{"compound": "WNi3MgZn", "space_group": "I4/mmm", "method": "MS-B86bl", "E_form [eV atom⁻¹]": -0.1}
{"compound": "BeMg2CdTe4", "space_group": "Cm", "method": "DFT (r2SCAN)", "mean interatomic distance between cadmium and its 4 nearest neighbouring atoms [Å]": 2.810, "mean interatomic distance between magnesium and its 4 nearest neighbouring atoms [Å]": 2.790}
{"compound": "Al5AsSb4", "space_group": "Imm2", "method": "DFT (PBEsol)", "remark": "doubtful", "static dielectric constant ε_0": 13}
{"compound": "Hg3Zn2Te5", "space_group": "I-4m2", "system": "-1.2% [001] uniaxial strain", "method": "r²SCAN+D3(BJ)", "computed bandgap [eV]": 0.3}
{"compound": "chalcopyrite ZnGeSb2", "space_group": "I-42d", "method": "hybrid DFT (HSE06)", "computed bandgap [eV]": 0.5}
{"compound": "NaFeS3", "space_group": "R-3", "method": "DFT (r2SCAN)", "mean atomic volume [Å³ per atom]": 19}
{"compound": "Y3ZrSn2", "space_group": "P-4m2", "method": "PET-OMAD-S (machine-learned potential)", "remark": "without LO-TO splitting", "top zone-centre optical mode [1/cm]": 196}
{"compound": "HfSeH2", "space_group": "R-3m", "system": "biaxially strained by -2% in the (0001) plane", "method": "HSE06+D3", "computed minimum direct energy gap [eV]": 1.555, "strain energy [meV per atom]": 8.971, "average in-plane normal stress (+ tensile, − compressive) [GPa]": -5.740}
{"compound": "InAl2N3", "space_group": "P3m1", "system": "-3% [0001] uniaxial strain", "method": "DFT (r2SCAN)", "computed bandgap [eV]": 1.8}
{"compound": "CaLa2HfO6", "space_group": "R3", "method": "EV93", "relative permittivity ε_r (electronic contribution, averaged over directions)": 4.290, "mean long-wavelength refractive index": 2.071, "birefringence Δn (n_e − n_o)": -0.068}
{"compound": "RbKAu2SeS", "space_group": "Amm2", "method": "DFT (PBEsol)", "lowest optical phonon frequency at Γ (imaginary shown as negative) [1/cm]": 23.16, "relative permittivity ε_r (electronic contribution, averaged over directions)": 4.855, "mean long-wavelength refractive index": 2.204}
{"compound": "ZnGaAl", "space_group": "F-43m", "method": "SevenNet-0 (machine-learned potential)", "remark": "without LO-TO splitting", "top zone-centre optical mode [1/cm]": 202}
{"compound": "SiO2", "space_group": "Ibam", "system": "-1.2% [100] uniaxial strain", "method": "DFT (PBEsol)", "strain energy [meV per atom]": 0.217, "tension-positive uniaxial stress [GPa]": -0.447}
{"compound": "LiGeP", "space_group": "P3m1", "method": "M06-2X", "computed bandgap [eV]": 3.2}
{"compound": "MgZnHgO3", "space_group": "P2/m", "system": "+2% uniaxial strain along [001], other dimensions held", "method": "DFT (PBEsol)", "remark": "doubtful: two programs disagree under PBEsol", "computed bandgap [eV]": 0.8}
{"compound": "Ra2ScBiO6", "space_group": "Fm-3m", "method": "DFT-LDA", "remark": "doubtful", "m_e* [m_e]": 0.52}
{"compound": "W3Si2", "space_group": "P4/mbm", "method": "rMS-RPBEl", "E_form [eV atom⁻¹]": 0.0}
{"compound": "ScGa2AlN4", "space_group": "Pmm2", "system": "+3% uniaxial strain along [100], other dimensions held", "method": "DFT (r2SCAN)", "strain energy [meV per atom]": 10.45, "tension-positive uniaxial stress [GPa]": 9.417}
{"compound": "Ga5Al2SbAs6", "space_group": "R3m", "system": "ε = +3% along [11-20], all other strain components zero", "method": "MACE-MPA-0 (machine-learned potential)", "remark": "without LO-TO splitting", "top zone-centre optical mode [1/cm]": 323}
{"compound": "FePt2Ni", "space_group": "P4/mmm", "system": "biaxially strained by -0.5% in the (001) plane", "method": "DFT (PBEsol)", "lowest optical phonon frequency at Γ (imaginary shown as negative) [1/cm]": 101.8}
{"compound": "TaPd2Al", "space_group": "P4/mmm", "method": "DFT-LDA", "near-Fermi-level density of states (DOS, window half-width ≈ 0.2 eV) [states/eV per atom]": 0.606, "Fermi-surface average of v_F [10⁵ m/s]": 5.229}
{"compound": "Ba2CdAs2", "space_group": "Cmc21", "method": "MACE-MPA-0 (machine-learned potential)", "maximum phonon frequency at Γ (simulation cell) [1/cm]": 150.2}
{"compound": "TlMgInI2Br4", "space_group": "C2", "system": "on the lattice of TlCdInI2Br4", "method": "hybrid DFT (HSE06)", "computed bandgap [eV]": 3.2}
{"compound": "PrGaSe2", "space_group": "Pm", "method": "DFT (PBEsol)", "E_form [eV atom⁻¹]": -1.3}
{"compound": "KHF2", "space_group": "R-3m", "observed": "KHF2 (I4/mcm): formation enthalpy -927.8 kJ/mol (298.15 K, evaluated thermochemical table)", "method": "vdW-DF", "E_form [eV atom⁻¹]": -2.5}
{"compound": "ZrTi3S8", "space_group": "R-3m", "method": "hybrid DFT (HSE06)", "computed minimum direct energy gap [eV]": 0.415}
{"compound": "MgHgBeS3", "space_group": "Imm2", "system": "biaxially strained by -4.5% in the (001) plane", "method": "HSEsol+SOC", "remark": "without LO-TO splitting", "top zone-centre optical mode [1/cm]": 590}
{"compound": "Rb2NaBaF6", "space_group": "Fm-3m", "method": "DFT (r2SCAN)", "remark": "doubtful: the average over energy may be far from the value at the Fermi level itself, and can even change the other way", "near-Fermi-level density of states (DOS, window half-width ≈ 0.2 eV) [states/eV per atom]": 1.252}
{"compound": "KLa2NbO6", "space_group": "C2/m", "system": "+1.5% biaxial strain in the (010) plane", "method": "DFT (r2SCAN)", "strain energy [meV per atom]": 4.337, "average in-plane normal stress (+ tensile, − compressive) [GPa]": 2.831}
{"compound": "Mg2IrAl3", "space_group": "P63/mmc", "method": "PET-OMat-S (machine-learned potential)", "bulk modulus [GPa]": 100}
{"compound": "AgCuIn2Se4", "space_group": "I-4", "system": "shear strain of +4.5% between the [001] and [100] directions", "method": "optPBE-vdW", "strain energy [meV per atom]": 3.688, "τ [GPa]": 0.962}
{"compound": "Ni2B", "space_group": "I4/mcm", "system": "+1% biaxial strain in the (001) plane", "method": "DFT (r2SCAN)", "remark": "without LO-TO splitting", "top zone-centre optical mode [1/cm]": 479}